Calculated properties

Sr<sub>2</sub>TiSnO<sub>6</sub> (strontium titanium tin oxide) (#123) was studied in PBEsol, where its ρ equals 5.766 g/cm3, its average nearest-neighbor distance equals 2.124 Å, its a equals 3.985 Å, its c equals 7.939 Å and its ⟨d⟩ from the Sr site to its 12 NNs equals 2.815 Å.

PbSnAs<sub>2</sub> (lead tin arsenide) (#160) (pressurized to 4 GPa) was studied in PBE+D3(BJ), where its relative volume variation equals -12.11 %.

As measured, unstrained Cu3TeS3Cl (R3m) has a = 7.35, c = 10.387 Å (diffraction). Cu<sub>3</sub>TeS<sub>3</sub>Cl (#160) (+3% biaxial strain parallel to (0001)) was studied in PBEsol, where its a equals 7.497 Å, its c equals 9.924 Å, its ρ equals 4.639 g/cm3, its average nearest-neighbor distance equals 2.312 Å, its minimum first-shell distance around Cl equals 2.459 Å and its maximum first-shell Cl–neighbour separation r<sub>max</sub> equals 2.459 Å.

ordered W<sub>0.5</sub>Mo<sub>0.5</sub>Co<sub>3</sub> (#187) (uniaxial ε_[11-20] = +3%, ε<sub>⊥</sub> = 0) was studied in PBE, where its average nearest-neighbor distance equals 2.514 Å, its minimum first-shell distance around Co equals 2.498 Å and its maximum first-shell Co–neighbour separation r<sub>max</sub> equals 2.713 Å.

In the lab, unstrained YCo5 (P6/mmm) shows a volume of 14.06 Å³/atom (diffraction). CaCu5-type YCo<sub>5</sub> (-1% biaxial strain parallel to (10-10)) was studied in PBE, where its mean atomic volume equals 13.6 A^3/atom.

Within PBEsol, ordered CrSe<sub>0.5</sub>Te<sub>0.5</sub> (#31) (uniaxial ε_[100] = +2.4%, ε<sub>⊥</sub> = 0) is found to have a density of states within about 0.2 eV of the Fermi energy of 0.699 states/eV per atom, a maximum local spin moment of 3.317 μB, an energy difference ΔE with respect to the unstrained lattice of 3.317 meV atom⁻¹ and a uniaxial tensile stress (negative in compression) of 2.312 GPa.

Within GFN1-xTB (tight binding), Ru3IrO8 (C2/m) is found to have a min. optical phonon freq. at Γ (imag. as negative) of 137.6 cm⁻¹.

As measured, InP (P63mc) has a band gap of 1.42 eV (nanostructure, 300 K, photoluminescence). wurtzite InP was studied in PBE, where its theoretical minimum direct band gap equals 0.522 eV.

When CuO (C2/c) at ambient pressure is measured, the volume is 10.11 Å³/atom (diffraction). Within CHGNet 0.3.0 (machine-learned potential), CuO (copper oxide) (#131) (pressurized to 2 GPa) is found to have a mean atomic volume of 10.9 A^3/atom.

TiGeO<sub>4</sub> (#47) (ε_[100] = -1%, uniaxial) was studied in HSE06, where its theoretical minimum direct band gap equals 3.027 eV.

ordered Ta<sub>0.4</sub>Nb<sub>0.6</sub>P (#187) was studied in PBEsol, where its ρ equals 8.506 g/cm3, its average nearest-neighbor distance equals 2.520 Å, its a equals 3.289 Å, its c equals 16.58 Å and its ⟨d⟩ from the P site to its 6 NNs equals 2.521 Å.

Experimentally, unstrained PtCu (hongshiite, R-3m) has a density of 15.63 g/cm³. Experimentally, unstrained PtCu (L1_1 (rhombohedral, ordered), R-3m) has a = 2.7, c = 12.9 Å. Within PBE, L11 PtCu (ε_[0001] = +1%, uniaxial) is found to have an a of 2.729 Å, a c of 13.13 Å, a ρ of 15.21 g/cm3, an average nearest-neighbor distance of 2.697 Å, a minimum first-shell distance around Cu of 2.697 Å and a maximum first-shell Cu–neighbour separation r<sub>max</sub> of 2.729 Å.

Al<sub>3</sub>P<sub>2</sub>As (#156) was studied in PBE, where its a equals 3.945 Å, its c equals 9.665 Å, its ρ equals 2.776 g/cm3, its average nearest-neighbor distance equals 2.398 Å, its minimum first-shell distance around As equals 2.442 Å and its maximum first-shell As–neighbour separation r<sub>max</sub> equals 2.475 Å.

Within PBEsol, intermetallic NaSn<sub>2</sub> (#139) is found to have a density of states within about 0.2 eV of the Fermi energy of 0.487 states/eV per atom and a ⟨v<sub>F</sub>⟩ of 8.300 10⁵ m/s.

In experiments on unstrained C (diamond, Fd-3m), the smallest direct gap is 7.3 eV (298 K). Within PBEsol, lonsdaleite (C) (#194) (+2% biaxial strain in (0001), no Poisson relaxation) is found to have a theoretical minimum direct band gap of 4.628 eV.

CsLiZnF<sub>4</sub> (cesium lithium zinc fluoride) (#123) (pressurized to 2 GPa) was studied in PBE, where its CBM effective mass equals 0.54 m₀.